First-principles data

columbite-type SnO$_{2}$(001), film thickness 5.3 Å by GGA-PBEsol -> electron affinity 6.4 eV; vs observed: SnO2 (rutile, P42/mnm): electron affinity 4.5 eV (approximate, from conduction band minimum versus vacuum)
CsCl-type RbBr(110) (Pm$\bar{3}$m), film thickness 11.5 Å by HSE -> electron affinity 1.2 eV
In2SeS (P-3m1), sheet, 4 layers by PBE+D3(BJ) -> electron affinity 4.7 eV
trigonal Mg$_{3}$P$_{2}$(11$\bar{2}$0) (P$\bar{3}$m1), film thickness 12.4 Å by PBEsol+D3 -> electron affinity 3.2 eV
PbSeO3 (P21/m), sheet, 1 layer by rev-vdW-DF2 -> electron affinity 2.5 eV
hexagonal diamond Si(10$\bar{1}$1), 10.3 Å film with H-terminated surfaces by PW91 -> electron affinity 3.8 eV
monoclinic HfO2 (P21/c), (010) surface, 10.4 Å film by GGA-PBE -> electron affinity 1.9 eV; vs observed: HfO2 (phase not stated): electron affinity 2.5 eV
zinc-blende InP (F-43m), (110) surface, 4.2 Å film by GGA-PBEsol -> electron affinity 3.7 eV; vs observed: electron affinity 4.4 eV ((110) face, derived from the photoelectric threshold)
NbBiTe₄ (Pmn2₁), (100) facet, d_slab = 7.6 Å by GGA-PBE -> electron affinity 4.3 eV
rhombohedral K$_{4}$ZnP$_{2}$(11$\bar{2}$0) (R$\bar{3}$m), film thickness 14.2 Å by GGA-PBE -> electron affinity 2.3 eV
ottemannite Sn$_{2}$S$_{3}$(010), film thickness 7.6 Å by GGA-PBEsol -> electron affinity 4.2 eV; vs observed: Sn2S3 (Pnma): electron affinity 3.56 eV (single crystal, 300 K, XPS and IPES)
HfS$_{2}$, neutral antisite S on the Hf sublattice in a sheet, supercell size: 36 atoms by HSE06@PBE (remark: doubtful) -> electron affinity 4.6 eV
orthorhombic SnGeO$_{4}$(010) (Cmmm), film thickness 13.1 Å by HSE06@PBE -> electron affinity 6.3 eV
GeSi2 (Imm2), (010) surface, 17.7 Å film, hydrogen-capped by HSE06@PBE -> electron affinity 3.5 eV
BiSb3SeTe5 (Cm), (010) surface, 6.4 Å film by GGA-PBE -> electron affinity 4.2 eV
YSc2N3 (Cmcm), (001) surface, 11.7 Å film by B3LYP -> electron affinity 2.3 eV
tetragonal SrCaTi$_{2}$O$_{6}$(100) (I$\bar{4}$2m), film thickness 8.1 Å by GGA-PBEsol -> electron affinity 3.8 eV
alpha-Ga$_{2}$O$_{3}$(0001), film thickness 13.4 Å by HSE06@PBE -> electron affinity 3.7 eV; vs observed: Ga2O3 (C2/m): electron affinity 4 eV (approximate)
orthorhombic GaAl$_{2}$P$_{3}$(010) (Imm2), film thickness 5.8 Å by r²SCAN -> electron affinity 5.0 eV
RbBH$_{4}$, film with its surfaces parallel to the (001) planes, thickness: approx. 10 Å, indexing: ordered cell, substitution: Cl for outermost H by r²SCAN -> electron affinity 2.3 eV
MoS2, sheet by GGA-PBE -> electron affinity 4.1 eV
InAl3N4 (P3m1), (11-20) surface, 8.0 Å film by LDA -> electron affinity 4.2 eV
wurtzite ZnS(10$\bar{1}$0) (P6$_{3}$mc), film thickness 13.1 Å by r²SCAN -> electron affinity 3.4 eV; vs observed: ZnS (zincblende, F-43m): electron affinity 3.9 eV
monoclinic NaBiCl$_{4}$ (C2/m), 2D sheet, layer number N = 1 by LDA -> electron affinity 5.1 eV
GeSb2Se4 (R3m), sheet, 1 layer by rev-vdW-DF2 (remark: doubtful) -> electron affinity 5.0 eV
tetragonal BaTe$_{3}$(100) (P$\bar{4}$2$_{1}$m), film thickness 15.8 Å by GGA-PBE -> electron affinity 3.3 eV
monoclinic Sb$_{2}$S$_{3}$ (C2/m), 2D sheet, 2L by PBE+D3(BJ) -> electron affinity 4.8 eV
Janus SnSSe (P3m1), sheet, 4 layers by HSE06@PBE (remark: doubtful) -> electron affinity 5.8 eV
InGaSe2 (P3m1), sheet, 2 layers by PBEsol+D3(BJ) -> electron affinity 4.5 eV
InGaAlP3 (P3m1), (11-20) surface, 4.0 Å film by GGA-PBEsol -> electron affinity 3.8 eV
trigonal In$_{3}$AsSb$_{2}$(11$\bar{2}$0) (P3m1), film thickness 4.5 Å by GGA-PBE -> electron affinity 3.4 eV
monoclinic In$_{3}$PAsSb(010) (Cm), film thickness 4.4 Å by HSE -> electron affinity 3.3 eV